Simulation summary

crystal	space group	system	theory	remark	result	experimental value
MgZnO2	P3m1, No. 156	+3% strain applied along the [0001] axis	DFT-r2SCAN	-	lattice constant a 3.233 Å; lattice constant c 5.284 Å; density 4.225 g/cm³; mean distance to the nearest neighbour 1.977 Å; shortest distance from Zn to its first shell of neighbours 1.989 Å; longest distance from Zn to its first shell of neighbours 1.991 Å	-
Ca2LaTaO6	R-3	-	r2SCAN-L	-	calculated band gap 3.97 eV	-
MgMnPd4Au2N2	I4/mmm, No. 139	-	HISS	not the ground state	density of states within about 0.2 eV of the Fermi level 0.168 states/eV per atom; spin polarisation near the Fermi level -3.41 %; largest spin moment on one atom 3.706 μB	-
N2SeS2O2	C2/c, No. 15	-	PET-OMat-S+D3(BJ) (machine-learned potential)	-	volume 17.0 Å³ per atom	-
WCo3Al2	P4/mmm, No. 123	+0.75% equibiaxial strain in (001)	MS-PBEl	-	density of states within about 0.2 eV of the Fermi level 0.403 states/eV per atom; energy relative to the unstrained cell 1.761 meV/atom; mean in-plane stress, positive in tension 3.206 GPa	-
TaNb2AlB8	P6/mmm, No. 191	-	PET-OMAD-S (machine-learned potential)	-	lowest optical phonon at the zone centre (negative if imaginary) 96.50 cm⁻¹	-
RuOF	P3m1, No. 156	-	rVV10	-	lowest optical phonon at the zone centre (negative if imaginary) 316.2 cm⁻¹	-
Zr2Si	P-62m, No. 189	-	DFT-r2SCAN	-	volume 19.8 Å³ per atom	Zr2Si (I4/mcm): volume 19.39 Å³/atom (diffraction)